First-principles data

According to PET-OMat-S (machine-learned potential), TiCrN (Cmmm) has a bulk modulus of 205 GPa.
According to PET-OMat-S (machine-learned potential), Sc<sub>2</sub>YGaN<sub>4</sub> (#47) has a bulk modulus of 178 GPa.
At the DFT-PBEsol level, GaNbO<sub>4</sub> (#119) shows a bulk modulus of 180 GPa.
At the MACE-MPA-0+D3(BJ) (machine-learned potential) level, Ba<sub>2</sub>GaTaN<sub>4</sub> (#99) shows a bulk modulus of 112 GPa.
According to MACE-MPA-0 (machine-learned potential), HgMg<sub>2</sub>SSe<sub>2</sub> (#44) has a bulk modulus of 46 GPa.
At the SevenNet-0 (machine-learned potential) level, Ti2Co2GeSi (Pmn21) shows a bulk modulus of 175 GPa.
At the DFT-PBE level, C (#227) shows a bulk modulus of 434 GPa. When it is measured, the bulk modulus is 443 GPa (diamond, 298 K).
At the DFT (LDA) level, Sr6PbSnO2 (P4/mmm) shows a bulk modulus of 54 GPa.
At the PET-OMat-S (machine-learned potential) level, InB<sub>4</sub>N<sub>4</sub>P (#160) shows a bulk modulus of 205 GPa.
At the DFT-PBEsol level, AgInTe2 (I-42d) shows a bulk modulus of 44 GPa. In the lab, it shows a bulk modulus of 34.01 GPa (powder).
According to MACE-MPA-0 (machine-learned potential), Bi<sub>2</sub>AlGaO<sub>6</sub> (#146) has a bulk modulus of 113 GPa.
At the DFT (LDA) level, CdSc<sub>2</sub>SnO<sub>6</sub> (#187) shows a bulk modulus of 150 GPa.
At the DFT (LDA) level, fcc Ru shows a bulk modulus of 356 GPa. In the lab, Ru (hcp, P63/mmc) shows a bulk modulus of 323.4 GPa (powder, 300 K, XRD compression curve to 151 GPa).
At the MACE-MPA-0+D3(BJ) (machine-learned potential) level, InGa<sub>2</sub>AlO<sub>6</sub> (#8) shows a bulk modulus of 140 GPa.
At the PET-MAD-S 1.6 (machine-learned potential) level, YSc<sub>2</sub>Al<sub>2</sub>N<sub>5</sub> (#166) shows a bulk modulus of 203 GPa.
At the PET-OMAD-S (machine-learned potential) level, Ge<sub>3</sub>C (#115) shows a bulk modulus of 103 GPa.
According to PET-OMAD-S (machine-learned potential), CsPbI3 (Pm-3m) (on the lattice of CsPbBr3) has a bulk modulus of 38 GPa. In the lab, unstrained CsPbI3 (orthorhombic Pnma) shows a bulk modulus of 27.7 GPa (298 K, synchrotron XRD).
According to MACE-MPA-0 (machine-learned potential), ZnGeSi2P4 (I-4) (remark: doubtful: it relaxed to a cell whose proportions differ from the given one's by over 8%) has a bulk modulus of 63 GPa.
At the PET-OMat-S (machine-learned potential) level, InAl<sub>2</sub>P<sub>3</sub> (#36) shows a bulk modulus of 74 GPa.
At the MACE-MPA-0 (machine-learned potential) level, TiTaWAl<sub>9</sub> (#42) shows a bulk modulus of 154 GPa.
At the PET-OMat-S (machine-learned potential) level, AlCo<sub>6</sub>P<sub>4</sub> (#187) shows a bulk modulus of 206 GPa.
At the PET-MAD-S 1.6 (machine-learned potential) level, W<sub>3</sub>MoS<sub>12</sub> (#123) shows a bulk modulus of 116 GPa.
At the PET-OMAD-S (machine-learned potential) level, LaPtZnGa (#160) shows a bulk modulus of 88 GPa.
According to r²SCAN+D3(BJ)-ATM, V2O5 (P-1) has a bulk modulus of 63 GPa. When V2O5 (Pmmn) is measured, the bulk modulus is 50 GPa.